First-principles data

At the MACE-MPA-0 (machine-learned potential) level, tetragonal CoRh2Pd2 (I4/mmm, No. 139) shows an atomic volume of 14.1 Å³ per atom.
At the DFT (PBEsol) level, trigonal MnSnCl6 (P312, No. 149) (remark: not the ground state) shows an atomic volume of 22.8 Å³ per atom.
At the GFN1-xTB (tight binding) level, trigonal W3S4Se2 (P3m1, No. 156) (remark: doubtful: it relaxed to a cell whose proportions differ from the given one's by over 8%) shows an atomic volume of 18.1 Å³ per atom.
According to rVV10, cubic FeNbF6 (Fm-3m, No. 225) (under an applied pressure of 1.5 GPa) has an atomic volume of 16.3 Å³ per atom. Experimentally, FeNbF6 (R-3) at ambient pressure has a volume of 14.92 Å³/atom (diffraction).
At the r2SCAN meta-GGA level, tetragonal TiPt2Al5 (I4/mmm, No. 139) (+1.2% uniaxial deformation along [100]) shows an atomic volume of 15.2 Å³ per atom.
At the SevenNet-l3i5 (machine-learned potential) level, tetragonal Nb2CoIrPt8 (P-4m2, No. 115) shows an atomic volume of 17.1 Å³ per atom.
At the HSE06 hybrid DFT level, cubic zinc fluorotitanate (ZnTiF6) (Fm-3m, No. 225) (under an applied pressure of 16 GPa) shows an atomic volume of 13.0 Å³ per atom.
According to r2SCAN meta-GGA, tetragonal RuIrNi3Al5 (P4mm, No. 99) has an atomic volume of 12.4 Å³ per atom.
According to SevenNet-l3i5 (machine-learned potential), tetragonal Ca2Au5Al2 (P4/mmm, No. 123) (+1% isotropic strain within the (100) plane) has an atomic volume of 21.3 Å³ per atom.
At the r2SCAN meta-GGA level, orthorhombic BaCa3O4 (Cmmm, No. 65) shows an atomic volume of 15.8 Å³ per atom.
At the DFT (PBEsol) level, WMoRuCo (Pmm2) shows an atomic volume of 13.6 Å³ per atom.
At the SevenNet-0+D3(BJ) (machine-learned potential) level, Mg2Hg3Zn2Te7 (R3m) (-1.5% biaxial strain in the (10-10) plane) shows an atomic volume of 32.0 Å³ per atom.
At the DFT (PBEsol) level, rhombohedral Fe3Co2Ga3 (R3m, No. 160) (under an applied pressure of 3 GPa) shows an atomic volume of 11.2 Å³ per atom.
At the DFT (PBEsol) level, tetragonal magnesium fluorozirconate (MgZrF6) (P4/mmm, No. 123) (P4/mmm ordering, 67% unlike pairs) shows an atomic volume of 16.3 Å³ per atom.
According to HSE06 hybrid DFT, hexagonal aluminium diboride (AlB2) (P6/mmm, No. 191) (+2% uniaxial deformation along [11-20]) has an atomic volume of 8.6 Å³ per atom.
At the r2SCAN meta-GGA level, rhombohedral NiAg2Mn2O6 (R3, No. 146) shows an atomic volume of 11.4 Å³ per atom.
At the DFT (PBEsol) level, orthorhombic In2SnSe (Pmn21, No. 31) shows an atomic volume of 32.5 Å³ per atom.
At the PET-OMat-S (machine-learned potential) level, tetragonal Co5AgCu (I4mm, No. 107) shows an atomic volume of 12.0 Å³ per atom.
According to HSE06 hybrid DFT, tetragonal V2NbIr3 (P4/mmm, No. 123) has an atomic volume of 14.2 Å³ per atom.
At the PET-OMAD-S (machine-learned potential) level, orthorhombic Pb4SnSe2Te3 (Imm2, No. 44) shows an atomic volume of 31.1 Å³ per atom.
At the r2SCAN meta-GGA level, trigonal Pb2Mg2SSe3 (P3m1, No. 156) shows an atomic volume of 30.9 Å³ per atom.
According to DFT (PBEsol), monoclinic NiPtTe10 (C2/m, No. 12) (+2% isotropic strain within the (001) plane) has an atomic volume of 28.2 Å³ per atom.
According to DFT (PBEsol), Mn14FeGa (Amm2) (remark: doubtful) has an atomic volume of 10.5 Å³ per atom.
According to r2SCAN meta-GGA, orthorhombic Rb3SbO4 (Imm2, No. 44) has an atomic volume of 23.9 Å³ per atom.
At the PET-OMAD-S (machine-learned potential) level, monoclinic Hg2SiGe2 (Cm, No. 8) shows an atomic volume of 23.4 Å³ per atom.
At the DFT (PBEsol) level, CsTlRuBr6 (F-43m) shows an atomic volume of 30.2 Å³ per atom.
At the PET-OMat-S (machine-learned potential) level, Ga2PAs (Cm) shows an atomic volume of 22.3 Å³ per atom.
At the DFT (PBEsol) level, CaLaAuSSe2 (Cmcm) shows an atomic volume of 23.9 Å³ per atom.
According to r2SCAN meta-GGA, triclinic Zn3SnHg2S6 (P1, No. 1) has an atomic volume of 23.4 Å³ per atom.
At the HSE06 hybrid DFT level, trigonal In3AlP3As (P3m1, No. 156) shows an atomic volume of 24.9 Å³ per atom.
At the rVV10 level, monoclinic C16H24Cl4CuN2 (C2, No. 5) shows an atomic volume of 10.6 Å³ per atom. In the lab, C16H24Cl4CuN2 (C2) shows a volume of 11.25 Å³/atom (293 K, diffraction).
According to DFT-LDA, rhombohedral carbonyl sulphide (COS) (R3m, No. 160) has an atomic volume of 17.8 Å³ per atom.